Simulation summary

| Formula | Symmetry | Case | Functional | Result | observed |
|---|---|---|---|---|---|
| TaNbSiGe | Pmm2, no. 25 | under 3 GPa | DFT-PBEsol | a-axis lattice constant 3.187 angstrom; lattice parameter b 8.094 angstrom; c-axis lattice parameter 4.913 angstrom; density 9.816 g cm⁻³; mean nearest-neighbor separation 2.652 angstrom; shortest Si–neighbor distance in the first coordination shell 2.634 angstrom | - |
| AlGaHfMoO8 | Cm, no. 8 | ε_biax = -1.2% in the (010) plane | DFT-r2SCAN | a-axis lattice constant 12.32 angstrom; lattice parameter b 3.834 angstrom; c-axis lattice parameter 6.414 angstrom; density 5.737 g cm⁻³; mean nearest-neighbor separation 1.842 angstrom; shortest Mo–neighbor distance in the first coordination shell 1.763 angstrom | - |
| Cs3LuCl3Br3 | R3m, no. 160 | - | DFT-PBEsol | a-axis lattice constant 8.262 angstrom; c-axis lattice parameter 21.09 angstrom; density 3.675 g cm⁻³; mean nearest-neighbor separation 2.879 angstrom; shortest Br–neighbor distance in the first coordination shell 2.726 angstrom; maximum first-shell bond length around bromine 2.726 angstrom | - |
| Cd6ZnS7 | I-4m2, no. 119 | - | DFT (LDA) | a-axis lattice constant 4.023 angstrom; c-axis lattice parameter 40.16 angstrom; density 4.926 g cm⁻³; mean nearest-neighbor separation 2.460 angstrom; shortest Cd–neighbor distance in the first coordination shell 2.494 angstrom; maximum first-shell bond length around cadmium 2.497 angstrom | - |
| Mn2SSe | P-6m2, no. 187 | - | DFT-PBEsol | a-axis lattice constant 3.514 angstrom; c-axis lattice parameter 5.944 angstrom; density 5.771 g cm⁻³; mean nearest-neighbor separation 2.487 angstrom; shortest Se–neighbor distance in the first coordination shell 2.574 angstrom; maximum first-shell bond length around selenium 2.574 angstrom | - |
| Cr2CN | P-6m2 | - | DFT-PBE | a-axis lattice constant 2.697 angstrom; c-axis lattice parameter 10.40 angstrom; density 6.591 g cm⁻³; mean nearest-neighbor separation 2.023 angstrom; shortest C–neighbor distance in the first coordination shell 2.032 angstrom; maximum first-shell bond length around carbon 2.032 angstrom | - |
| TiTa4VC4 | C2/m, no. 12 | ε_biax = +1% in the (001) plane | DFT-PBEsol | a-axis lattice constant 14.74 angstrom; lattice parameter b 3.114 angstrom; c-axis lattice parameter 5.313 angstrom; density 11.96 g cm⁻³; mean nearest-neighbor separation 2.142 angstrom; shortest Ti–neighbor distance in the first coordination shell 2.166 angstrom | - |
| Mn2Co2N | Cmmm, no. 65 | - | DFT-PBE | a-axis lattice constant 5.737 angstrom; lattice parameter b 6.485 angstrom; c-axis lattice parameter 2.814 angstrom; density 7.668 g cm⁻³; mean nearest-neighbor separation 1.914 angstrom; shortest N–neighbor distance in the first coordination shell 1.881 angstrom | - |
| cubic SrVO3 | Pm-3m | spins alternating (001) planes | DFT-PBE | a-axis lattice constant 3.859 angstrom; density 5.392 g cm⁻³; mean nearest-neighbor separation 2.088 angstrom | SrVO3 (perovskite, Pm-3m): a = 3.841 Å (powder diffraction) |
| vanadium(IV) oxide(B) | - | - | DFT-PBEsol | a-axis lattice constant 11.88 angstrom; lattice parameter b 3.703 angstrom; c-axis lattice parameter 6.320 angstrom; density 4.145 g cm⁻³; mean nearest-neighbor separation 1.805 angstrom; lattice angle β of the conventional cell 107.0 ° | a = 12.093, b = 3.702, c = 6.433 Å (on the paper's own axes), density 4.05 g/cm³ (VO2(B)) |
| Co3Al2GeO8 | Imm2, no. 44 | -1.5% uniaxial deformation along [100] | DFT-PBEsol | a-axis lattice constant 5.482 angstrom; lattice parameter b 5.809 angstrom; c-axis lattice parameter 8.361 angstrom; density 5.381 g cm⁻³; mean nearest-neighbor separation 1.865 angstrom; shortest Ge–neighbor distance in the first coordination shell 1.822 angstrom | - |
| ZnSiSe3 | Cm, no. 8 | - | rVV10 | a-axis lattice constant 14.82 angstrom; lattice parameter b 3.623 angstrom; c-axis lattice parameter 9.214 angstrom; density 4.454 g cm⁻³; mean nearest-neighbor separation 2.399 angstrom; lattice angle β of the conventional cell 95.40 ° | - |